Computed values

With HLE16, we obtain for Sr2K3TlO4 (Cm) (remark: doubtful) a hole effective mass m_h* harmonically averaged over directions of 4.298 m_0. In experiments on HfSi (Pnma), the formation enthalpy is -142 kJ/mol (298 K). Calculations on HfSi (P63/mmc) with r2SCAN+SOC yield a formation energy per atom of -0.2 eV atom⁻¹. Calculations on Rb2Cd2OSe2 (C2/m) with PBEsol yield an average volume per atom of 26 A^3/atom. Calculations on SnSb2Te4 (R-3m) with MGGAC yield a calculated band-gap energy of 0.5 eV. Experimentally, LaAl3 (P63/mmc) has a formation enthalpy of -176 kJ/mol, or -0.456 eV/atom (powder, direct calorimetry). Calculations on LaAl3 (Pmmn) with HSE06 (remark: doubtful: it includes the strain energy of another functional's geometry) yield a formation energy per atom of -0.5 eV atom⁻¹. With PBEsol, we obtain for YLaAl4 (F-43m) (remark: without LO-TO splitting) a highest Γ-point phonon frequency of 362 cm^-1. With MS0, we obtain for AlGaSe5 (I-4) (under 0.5 GPa) an average volume per atom of 25 A^3/atom. Calculations on ordered Ba0.75Sr0.25 (P-6m2) with HSE06 yield a lowest Γ-point phonon frequency excluding acoustic modes (imaginary reported as negative) of 18.30 cm^-1. With optB86b-vdW, we obtain for AgAlTe2 (I-42d) a lowest Γ-point phonon frequency excluding acoustic modes (imaginary reported as negative) of 25.98 cm^-1. With HSE06, we obtain for KRbZrClI3Br2 (P1) a maximum zone-centre phonon frequency ω_max of the modelled cell of 297.7 cm^-1 and a mixing energy relative to Rb2ZrClI3Br2 and K2ZrClI3Br2 in the Cm structure of 0.097 meV per atom. With LDA, we obtain for MgGaAlSeSTe2 (P1) (+1.5% biaxial strain parallel to (010), zero out-of-plane strain) a calculated band-gap energy of 1.5 eV. With r2SCAN-L, we obtain for Mg4Pd2GaAl (P-6m2) an average DOS within approximately ±0.2 eV of the Fermi level of 0.309 states/eV per atom.